DFT results

CsGa5Sb6 (Pnn2) by r²SCAN+rVV10 -> bulk modulus B0 37 GPa
K4TeO5 (P-1) by r²SCAN -> net magnetization 0.0 μB per atom
La2HfTiO4N2 (Pc) by r²SCAN -> shear modulus 95 GPa, modulus of elasticity 241 GPa
Ca6Sn2NCl (Fm-3m) by r²SCAN -> density 3.37 g cm⁻³, energy relative to the most stable decomposition products 11 meV atom⁻¹, E_coh per atom 3.69 eV/atom
RuOsSi4 (Cmce), carriers: holes by a thermal average over PBEsol's bands (fitted to HSE06's) -> m*h,cond (HSE06 bands) 0.211 m_0
CaMnB4 (P4/mmm) by r²SCAN+DMFT at 600 K with a fixed double counting, paramagnetic, with an assumed rate for phonons -> DMFT resistivity at 600 K 142 μΩ cm, Seebeck coefficient S of the paramagnetic phase at T = 600 K from DMFT 11 uV/K
monoclinic wolframite-type CuWO4 (P2/c) by r²SCAN+U -> cell volume per atom 11 Å^3/atom; vs observed: CuWO4 (P-1): volume = 11.02 Å³/atom (diffraction)
ScS (P63/mmc) by r²SCAN+rVV10 -> cell volume per atom 18 Å^3/atom; vs observed: ScS (Fm-3m): volume = 17.23 Å³/atom (diffraction)
PdRe2O8 (C2/c) by HSE -> theoretical energy band gap 3.1 eV
Rb6MnInO6 (P-1) by r²SCAN+U -> bulk modulus B0 34 GPa
Ho2Ni3Si5 (Ibam) by r²SCAN -> shear modulus 84 GPa, modulus of elasticity 211 GPa
CsCl2F (Pnma) by r²SCAN -> bulk modulus B0 14 GPa